crystal  symmetry  system  functional  remark  result  expt.
Hf3N4  R-3  -  DFT-PBE  -  calculated least direct gap 1.71 eV  Hf3N4 (I-43d): band gap = 2.05 eV (soft X-ray absorption and emission spectroscopy)
O6RhSr2Ta  P21/c, #14  -  DFT-PBE  -  calculated band gap 1.15 eV  -
calcite-type FeBO3  R-3c  -  r2SCAN+U  -  shear modulus 103.6 GPa; Young's modulus 264 GPa  shear modulus = 115.1 GPa (trigonal, 298 K, Hill average of single-crystal stiffnesses, Brillouin scattering)
RbAgCuF6  C2/c  -  r2SCAN+rVV10  -  formation energy -1.94 eV per atom  -
H12MnO12V3  P1, #1  -  r2SCAN+U+rVV10  -  density 3.23 g/cm³; energy above competing phases 22 meV/atom  -
SrTl3  Pm-3m, #221  -  DFT (r2SCAN)  -  volume 30.3 Å³ per atom  -
CuO3Sm  Pnma, #62  -  DFT (r2SCAN)  -  formation energy -2.25 eV per atom  -
FeTiF7  Imma  -  a test of r2SCAN+U's magnetic order (no splitting calculated)  -  mean altermagnetic splitting in HSE06 0.000 eV  -
GaNi2V  Fm-3m, #225  double counting: fixed, kelvin: 600  PBEsol+DMFT at 600 K with a fixed double counting, paramagnetic  -  paramagnet's gap by DMFT 0.0 eV; mass enhancement by DMFT 1.4; electronic heat capacity coefficient γ by DMFT, per formula unit 9.7 mJ/(mol K²); paramagnet's largest lasting local moment along one axis by DMFT 0.4 μB; largest instantaneous local moment along one axis by DMFT 1.92 μB  -
CdCuPd2  Fm-3m, #225  -  DFT (r2SCAN)  -  magnetic moment 0.00 μB per atom  -
alpha-cristobalite GaO4P  -  -  DD-r2SCANH with spin-orbit coupling  -  excess of the least direct gap over the band gap by DD-r2SCANH 0.00 eV  -
Co2Cu2Ni  R-3m, #166  -  DFT (r2SCAN)  -  density 9.16 g/cm³; energy above competing phases 77 meV/atom; cohesive energy 4.31 eV/atom; states at Fermi level 0.63 per eV per atom  -
BaCdSb2  I4/mmm, #139  no spin  DFT (r2SCAN)  -  density 6.31 g/cm³; cohesive energy 2.81 eV/atom; states at Fermi level 0.16 per eV per atom  BaCdSb2 (SrZnBi2 type, I4/mmm): density = 6.56 g/cm³ (single crystal, X-ray density, X-ray diffraction)
BaDy2NiO5  Immm, #71  -  r2SCAN+U  4f moments left out  largest atomic moment 1.60 μB; magnetisation 0.00 T; lead of parallel spins over the best other order -58 meV per magnetic atom  -
AgNa3O2  Ibam, #72  -  hybrid DFT (HSE06)  -  calculated least direct gap 2.48 eV  -
AsGd  Fm-3m, #225  -  r2SCAN+rVV10  -  shear modulus 55.9 GPa; Young's modulus 136 GPa  -